According to r2SCAN+rVV10, orthorhombic Bi2Se3 (Pnma) has an average volume per atom of 28.4 Å³/atom. When it is measured, the volume is 28.11 Å³/atom (diffraction). At the r2SCAN+rVV10 level, PdYPo (F$\bar{4}$3m, cubic) shows a magnetic moment of 0.00 μB per atom. At the DFT (PBE) level, the (0001) surface of BaIr2 (P6/mmm) shows a surface energy of 0.87 J/m². According to HSE (33% exact exchange) defect and phase energies in mass action, ZnTe, doped with 10^16 cm⁻³ Li, grown at 720 °C with anion share 1 has a log10 of the solubility limit in cm⁻³ of 19.74 and a supersaturation expressed as a chemical potential difference of -1.02 eV. According to our DFT code (PBEsol), Si: the Si(001) surface with 1 N, 2 O and 2 H added, structure 31ceb5 has a net change in energy since the start of -4.40 eV. At the DFT code (LDA, rigid bands) level, a 1.7% compressively strained H/Si$_2$Ge$_1$/H thin film with an electron concentration of 1.5 × 10¹³ cm⁻² shows a ΔE$_g$ (Stark) of -87 meV. At the r2SCAN meta-GGA level, C in Ge(001) in the presence of Sb (Δμ = −0.08 eV) shows a surface energy σ of 0.311 J/m², an average surface stress of 0.162 N/m, a distance to the nearest phase transition of 0.75 eV and an energy of the segregated relative to the unsegregated state of -0.107 eV. According to r2SCAN meta-GGA, andalusite (Al$_2$SiO$_5$) has an E$_f$ of -3.21 eV atom⁻¹. When Al2SiO5 (Pnnm) is measured, the formation enthalpy is -2591.3 kJ/mol (andalusite, 298 K). At the r2SCAN meta-GGA level, CoFeP$_4$ (P2/m, monoclinic) (remark: the magnetic order is undecided) shows a maximum on-site magnetic moment of 0.58 μB, a volume magnetization μ$_{0M}$ of 0.15 T, a Fermi-level spin polarization magnitude of 81 % and an energy of the lowest non-ferromagnetic order relative to the ferromagnetic state of 0.0 meV per magnetic atom. According to r2SCAN meta-GGA, HfThSi (I4/mmm, tetragonal) has an average volume per atom of 23.6 Å³/atom. According to r2SCAN+rVV10, KGeBr$_3$ (R3c, rhombohedral) has a calculated density of 3.45 g/cc, an energy above the convex hull of competing phases of 23 meV per atom and a cohesive energy of the solid of 3.02 eV atom⁻¹. At the VASP (PBEsol with hybrid band edges) level, 4H-SiC:Al ([Al] = 10^17.9 cm⁻³, growth temperature 2200 °C, anion share 0.8) shows a base-10 logarithm of the hole concentration per cm³ of 15.76, a log10 of the solubility limit in cm⁻³ of 20.33 and a supersaturation expressed as a chemical potential difference of -1.77 eV. According to r2SCAN+rVV10, Mo$_{12}$Ru$_6$SnSe$_{24}$ (P$\bar{1}$, triclinic) has an E$_f$ of -0.60 eV atom⁻¹. At the VASP (RPBE) level, Pt/Re/Ru(0001) at −0.2% strain, 190 °C shows an ε$_d$ − E$_F$ of -2.75 eV, a min. ΔE$_{ex}$ with the 2nd layer of 1.08 eV, an adsorption energy of CO of -0.889 eV, a metal–CO stretching frequency for on-top CO of 445 1/cm and a C–O stretch frequency of on-top CO of 2069 1/cm. At the DD-r2SCANH with spin-orbit coupling level, TeOBr$_2$ (P2$_1$/m, monoclinic) shows a DD-r²SCANH direct–fundamental gap difference E$_g$,dir − E$_g$ of 0.15 eV. At the r2SCAN meta-GGA level, the (100) surface of InNi$_4$Ce (F$\bar{4}$3m, cubic) (another cut) shows a surface energy of 1.64 J/m².